crystal; space group; case; measured; functional; remark; result
alpha-O3Rh2; -; (0001) facet, thickness t = 6.9 Å; -; optB88-vdW; -; surface energy 1.6 J/m²
Ge3SSeTe; Cm; neutral S-on-Se antisite, 24-atom cell, from the pure elements; -; MACE-MPA-0 (machine-learned potential); -; formation energy 0.0 eV
ordered Mg0.5Zn0.5GeO3; #146; neutral Zn vacancy, 40-atom supercell, elemental reference states; -; AM05; doubtful: it includes the strain energy of another functional's geometry; formation energy 6.2 eV
In5PAs3Sb; R3m; -; -; GGA-PBEsol; doubtful; "elastic constant C11 67.97 GPa; elastic constant C12 61.54 GPa; elastic constant C13 31.59 GPa; elastic constant C33 99.04 GPa; elastic constant C44 22.60 GPa"
ordered Ge0.5Si0.5O2; #20; neutral Si vacancy, 24-atom supercell, elemental reference states; -; GGA-PBE; -; formation energy 14.0 eV
Zn2CdHg3Te6; Cm; -; -; r²SCAN; -; volume 33 Å³ per atom
ordered Cd0.75Zn0.25Se; #156; (11-20) facet, thickness t = 4.2 Å; -; HSE06@PBE; -; ionization potential 6.5 eV
ordered Mg0.5Cd0.25Zn0.25O; #156; (11-20) facet, thickness t = 8.2 Å; -; PBE0@PBE; -; ionization potential 7.2 eV
gamma′-Co3Ta; -; neutral antisite Co on the Ta sublattice, calculated in a cell of 32 atoms; -; GGA-PBEsol; -; "mean outward shift of the defect site's first shell of neighbours -0.068 Å; largest shift of a host atom 0.068 Å"
LiScS2; P-6m2; (11-20) surface, 13.0 Å film; -; GGA-PBEsol; -; ionization potential 5.1 eV
Al2AsSb; R3m; neutral O interstitial, 28-atom cell, from the pure elements; -; PBE+D3(BJ); doubtful: it includes the strain energy of another functional's geometry; formation energy -1.9 eV
ordered Al0.2Ga0.8As; #82; substitutional S on the As site (next to 4 Ga), substitution level 1/15; Al0.2Ga0.8As (alloy, F-43m): band gap = 1.76 eV (film, low temperature, -400 mV bias, photocurrent onset); LDA; -; "theoretical widest gap near the Fermi level 0.638 eV; theoretical gap between filled and empty levels 0.000 eV"
zinc-blende GaN; F-43m; (110) surface, 8.0 Å film; -; GGA-PBE; -; surface energy 1.7 J/m²
MoWO6; P4/mmm; -; -; GGA-PBEsol; doubtful: it includes the strain energy of another functional's geometry; energy of mixing from WO3 and MoO3 in the Pm-3m structure 3.063 meV/atom
In3Sb2As; P21; neutral Sb-on-As antisite, 24-atom cell; -; HSE06+D3(BJ); -; theoretical gap between filled and empty levels 0.110 eV
InN; #216; -; InN (P63mc): volume = 15.39 Å³/atom (diffraction); r²SCAN; -; volume 16 Å³ per atom
Co3Fe3LiSi4; #160; -; -; PET-OMat-S (machine-learned potential); -; formation energy -0.4 eV per atom
B2 HgLa; -; -; a = 3.845 Å (CsCl type, 298 K); GGA-PBE; -; "lattice constant a 3.916 Å; density 9.385 g/cm³; mean distance to the nearest neighbour 3.392 Å; shortest distance between two atoms 3.392 Å"
bcc In; -; (1 1 1) facet, thickness t = 6.6 Å; -; GGA-PBE; -; "mean distance to the nearest neighbour 3.207 Å; distance between the film's outermost nuclei 4.936 Å; shortest distance between two atoms 3.198 Å"
α-quartz O2Si; #152; (10-10) facet, thickness t = 10.0 Å; bulk O2Si (P42/mnm): optical gap = 8.75 eV (single crystal, 290 K, optical absorption threshold); HSE06; -; theoretical smallest direct gap 5.612 eV
L10 NiPd; #123; -; -; MEAM (force field); -; lowest optical phonon at the zone centre (negative if imaginary) 172.2 cm⁻¹
Ag5O6Pb2; #162; neutral antisite Ag on the Pb sublattice, calculated in a cell of 26 atoms; -; GGA-PBE; -; density of states within about 0.4 eV of the Fermi level 0.228 states/eV per atom
ordered Nb0.5Ta0.5MoS4; #187; -; -; r²SCAN; -; density of states within about 0.4 eV of the Fermi level 0.330 states/eV per atom
Sc3In; Pm-3m; (111) surface, 10.3 Å film; -; GGA-PBEsol; -; "mean distance to the nearest neighbour 3.116 Å; distance between the film's outermost nuclei 7.792 Å; shortest distance between two atoms 3.102 Å"